Computed values

CuAgCd (space group I4mm)
functional: r2SCAN meta-GGA
electron-phonon resistivity at 300 K: 4.7 uOhm cm

Tl2CaO2 (space group R-3m)
functional: rev-vdW-DF2
calculated band-gap energy: 1.75 eV

NiNa2O2 (space group R-3m)
functional: DFT (PBEsol)
stiffness matrix element C13: 6.49 GPa
stiffness matrix element C33: 53.14 GPa
stiffness matrix element C44: 1.16 GPa
largest on-site spin moment: 1.002 Bohr magnetons
isotropic Poisson ratio (VRH): 0.396

KBO2 (space group I-42d)
functional: DFT (PBEsol)
incompressibility: 154 GPa

Mn2Sr2OS2F2 (space group I4/mmm)
functional: r2SCAN+rVV10
calculated minimum direct band gap: 1.556 eV

Sn2GeSi5 (space group P3m1)
functional: r2SCAN meta-GGA
lowest zone-center optical phonon frequency (negative if imaginary): 49.58 cm-1

cubic antiperovskite Na3TeH
functional: r2SCAN+rVV10
V/N: 20.7 Å³ per atom

Zn3MgSTe3 (space group Amm2)
functional: WC
remark: doubtful: it includes the strain energy of another functional's geometry
formation energy per atom: -0.52 eV/atom

AlGa2TlAs4 (space group I-42m)
functional: GFN1-xTB (tight binding)
lowest zone-center optical phonon frequency (negative if imaginary): 44.09 cm-1

SnInAg10 (space group C2/m), +3% biaxial (001) strain at constant perpendicular cell length
functional: r2SCAN meta-GGA
density of states within about 0.4 eV of the Fermi energy: 0.268 states/eV per atom
E(ε) − E(0): 17.51 meV/atom
mean in-plane stress σ∥ (positive = tensile): 4.751 GPa

Ba2AuCu (space group P4/mmm)
functional: DFT (PBEsol)
remark: without LO-TO splitting
highest Γ-point phonon frequency: 101 cm-1

PdTiSi (space group P63mc)
functional: LAK
formation energy per atom: -0.60 eV/atom

AlAgSiSe4 (space group I-4)
functional: r2SCAN meta-GGA
average electron effective mass: 0.25 mₑ

ZnLiRbTe2 (space group P3m1)
functional: HSE06 hybrid DFT
calculated band-gap energy: 1.62 eV

HgCdMg2S2Se2 (space group Pmm2), (010) biaxial strain, ε = +3%
functional: DD-r2SCANH+SOC
calculated minimum direct band gap: 2.442 eV

HfGaInMgO6 (space group R3)
functional: DFT (PBEsol)
V/N: 11.3 Å³ per atom

Nd2W2O9 (space group P-1)
functional: r2SCANh
magnetization M: 0.46 Bohr magnetons per atom

AlSc3O6 (space group R3)
functional: DFT (PBEsol)
remark: without LO-TO splitting
highest Γ-point phonon frequency: 660 cm-1

Ga3InBSb5 (space group R3m)
functional: HSE06 hybrid DFT
remark: doubtful: it includes the strain energy of another functional's geometry
formation energy per atom: 0.01 eV/atom

RuNb2Ti2 (space group R-3m)
functional: rev-vdW-DF2
remark: doubtful: the cell and its end members may not have kept one structure
Ti4Ru–Nb4Ru mixing energy (R-3m endmembers as reference): 44.88 meV/atom

TiZrHfS6 (space group Cm), +1.2% axial strain in the [010] direction
functional: rVV10
remark: without LO-TO splitting
highest Γ-point phonon frequency: 332 cm-1

InIrHfMg (space group F-43m)
functional: HSE06 hybrid DFT
calculated band-gap energy: 0.00 eV

Al5Ga2P4As3 (space group R3m)
functional: r2SCANh
calculated minimum direct band gap: 2.332 eV

InCuZnZr (space group F-43m)
functional: LDA+SOC
V/N: 16.2 Å³ per atom

Pt2SSe (space group P-4m2), -3% axial strain in the [110] direction
functional: HSE06 hybrid DFT
lowest zone-center optical phonon frequency (negative if imaginary): 102.4 cm-1

Al5As2Bi3 (space group R3m)
functional: SG4
V/N: 27.9 Å³ per atom

NiGa2O4 (nickel gallium oxide) (space group P-3m1)
functional: DFT-LDA
calculated band-gap energy: 0.00 eV
lab value: NiGa2O4 (alloy, Fd-3m): band gap 3.8 eV (film, spectroscopic ellipsometry)

Co4Sb3AsS4 (space group P1)
functional: PET-OMat-S+D3(BJ) (machine-learned potential)
formation energy per atom: -0.51 eV/atom

Sc3VO4Br4 (space group Fmm2), at 6 GPa
functional: rVV10
remark: without LO-TO splitting
highest Γ-point phonon frequency: 673 cm-1

In4Cu2Ni (space group R-3m), +3% biaxial (0001) strain at constant perpendicular cell length
functional: r2SCAN meta-GGA
density of states within about 0.2 eV of the Fermi energy: 0.437 states/eV per atom
E(ε) − E(0): 17.12 meV/atom
mean in-plane stress σ∥ (positive = tensile): 4.450 GPa

Li2PdY3 (space group P4/mmm)
functional: optB88-vdW
density of states within about 0.4 eV of the Fermi energy: 0.993 states/eV per atom

Al2BAs3 (space group I-4m2), pressurized to 8 GPa
functional: r2SCAN meta-GGA
volumetric strain: -7.404 %